First-principles data

r2SCANh run on orthorhombic CaSnO3 finished: calculated least direct gap = 4.29 eV, density = 5.60 g/cm³, energy above competing phases = -28 meV/atom; vs experiment: density = 5.572 g/cm³ (perovskite type, X-ray cell volume)
r²SCAN run on AgInTeSe (I212121) finished: bulk modulus = 45 GPa
r²SCAN run on LaNiSi2 (Cmcm) finished: bulk modulus = 115 GPa
r²SCAN run on ordered Mg0.5Cd0.5GeP2 (I-4), (121) surface plane finished: surface energy = 0.86 J/m²
GW (G0W0@r2SCAN) run on MgSb4Se7 (C2/m), start: r²SCAN finished: calculated band gap = 0.78 eV
HSE06 run on Na2ZrGe2O7 (P-1) finished: calculated least direct gap = 5.68 eV
r2SCAN+U run on 1T-Li2MnO2 finished: volume = 9.2 Å³ per atom; vs experiment: volume = 9.38 Å³/atom (diffraction)
r²SCAN run on chalcopyrite AgInS2 (I-42d) finished: density = 4.84 g/cm³, energy above competing phases = -31 meV/atom, cohesive energy = 3.37 eV/atom; vs experiment: density = 5 g/cm³ (chalcopyrite, low-temperature form)
r2SCAN+rVV10 run on Sc3GeSe2 (Immm), (105) surface plane finished: surface energy = 0.92 J/m²
r²SCAN run on Ba2PaP3 (C2/m) finished: density = 5.51 g/cm³, energy above competing phases = -67 meV/atom, cohesive energy = 4.81 eV/atom
r2SCAN+rVV10 run on SrIn6 (P4/nbm) finished: shear modulus = 15 GPa, Young's modulus = 41 GPa
r²SCAN run on FeNi3Be2 (P4/mmm), (103) surface plane finished: work function = 5.05 eV
the study of doping limits (r2SCAN+rVV10, against HSE06's band edges) run on ordered Mg0.5Cd0.5Se (Pna2_1) finished: p-type doping limit above the valence-band top = 0.11 eV, n-type doping limit below the conduction-band bottom = -0.38 eV, higher doping limit = 0.11 eV
HSE06 run on ZnInGaO4 (C2/m) finished: calculated least direct gap = 3.14 eV, calculated band gap with spin-orbit coupling = 3.05 eV; vs experiment: ZnInGaO4 (R-3m): band gap = 3.27 eV (powder, optical gap), band gap = 3.5 eV (single crystal)
r²SCAN run on Mn2B3 (Cmcm) finished: shear modulus = 161 GPa, Young's modulus = 367 GPa
r²SCAN run on BaPd3Tl2 (P6mm), (21-32) surface plane finished: surface energy = 0.86 J/m²
r2SCAN+D4 run on ZnC4N2H14Cl4 (P2_1/c) finished: shear modulus = 8 GPa, Young's modulus = 22 GPa
RPBE run on ordered Hf0.75Ti0.25O2 (I-42m), (001) surface plane finished: adsorption energy of H by RPBE = 0.65 eV
r²SCAN run on Cs5GeAs3 (Pnma) finished: shear modulus = 7 GPa, Young's modulus = 18 GPa
r2SCAN, harmonic run on YRhO3 (Pnma) finished: lowest optical phonon at Γ (negative if imaginary) by r2SCAN = 72 cm⁻¹, highest phonon at Γ without the LO shift by r2SCAN = 618 cm⁻¹, lowest phonon among the waves that double the cell (negative if imaginary) by r2SCAN = 58 cm⁻¹, most imaginary phonon (negative, or 0 if there is none) by r2SCAN = 0 cm⁻¹, top of the phonon spectrum by r2SCAN = 655 cm⁻¹, mean phonon frequency by r2SCAN = 352 cm⁻¹
r2SCAN+U run on DyMn2O5 (Pbam), O_i (remark: 4f moments left out) finished: binding energy of one added O atom = -0.87 eV, volume that one added O atom takes up = 3.4 Å³, change of the cell's net moment with one O atom added = 2 μB, size of the change of volume on adding one O atom = 3.39 Å³
r²SCAN run on BaPbGeO4 (P2_12_12_1), (011) surface plane finished: surface energy = 0.56 J/m²
r2SCAN+rVV10 run on Cs2HgTe (Fm-3m) finished: bulk modulus = 15 GPa
r2SCAN+rVV10 run on YbRhSn (P-62m) finished: elongation of the equilibrium shape = 1, flatness of the equilibrium shape = 1.05, share of the equilibrium shape on its main form of face = 55 %, mean surface energy of the equilibrium shape = 1.376 J/m², formation energy of a 5 nm particle = -0.621 eV per atom, sphericity of the equilibrium shape = 0.96